Simulation summary

We ran PBEsol on NiSb3 (space group Im-3, No. 204) and found that its mass per unit volume is 7.445 g/cm^3, its avg. NN distance rNN is 2.547 Å, its a is 9.112 Å and its mean distance between the nickel site and the 6 closest atoms is 2.547 Å. In experiments on unstrained BAs (zinc blende, F-43m), the highest zone-centre phonon is 697.7 cm⁻¹ (single crystal, Raman spectroscopy). When cubic BAs ([001]–[110] shear strain: +1.12%) is calculated with PBEsol (remark: without LO-TO splitting), the highest-frequency Γ mode without LO–TO splitting is 697 cm-1. When PtMg2 (space group Fm-3m, No. 225) is calculated with MACE-MPA-0 (machine-learned potential), the lowest optical-branch frequency at the BZ center (negative for an imaginary mode) is 183.4 cm-1. When ordered Zr0.5Ti0.5O2 (space group Cmmm, No. 65) (uniaxial [010] strain of +2.25%) is calculated with rigid-ion Morse (force field), the cell volume per atom is 11.8 Å3/atom. We ran PET-OMAD-S (machine-learned potential) on SrSn2Si2 (space group P-3m1, No. 164) (uniaxial [0001] strain of +0.75%) and found that its cell volume per atom is 25.7 Å3/atom. When Ta5CrC3Si3 (space group Cm, No. 8) is calculated with SevenNet-0 (machine-learned potential) (remark: without LO-TO splitting), the highest-frequency Γ mode without LO–TO splitting is 625 cm-1. When HfTi2V2N5 (space group R3m, No. 160) (-1.6% biaxial strain parallel to (0001)) is calculated with PBE, the cell volume per atom is 9.5 Å3/atom. We ran WC on Hf3ZrTi4Si8 (space group Pm) (remark: doubtful: the average over energy may be far from the value at the Fermi level itself, and can even change the other way) and found that its electronic DOS in a window of about ±0.4 eV centered on the Fermi energy is 0.364 states/eV per atom. In experiments on unstrained PbTe (rocksalt, Fm-3m), the smallest direct gap is 0.32 eV (300 K). When altaite (PbTe) (+1% biaxial strain parallel to (001)) is calculated with GW (G0W0 from PBEsol), the calculated minimum direct band gap is 1.083 eV. When LuTaS2 (space group R-3m, No. 166) is calculated with PBE, the electronic DOS in a window of about ±0.2 eV centered on the Fermi energy is 0.694 states/eV per atom and the mean magnitude of the group velocity on the Fermi surface is 4.799 10⁵ m/s. We ran PBE on WTiO4 (space group Cmmm) (+2.4% uniaxial strain along [100]) and found that its cell volume per atom is 11.3 Å3/atom. We ran MACE-MPA-0 (machine-learned potential) on zinc-blende GaAs (-2% biaxial strain parallel to (110)) and found that its strain-induced change in total energy is 8.075 meV atom⁻¹ and its mean biaxial stress (tension positive) is -2.796 GPa.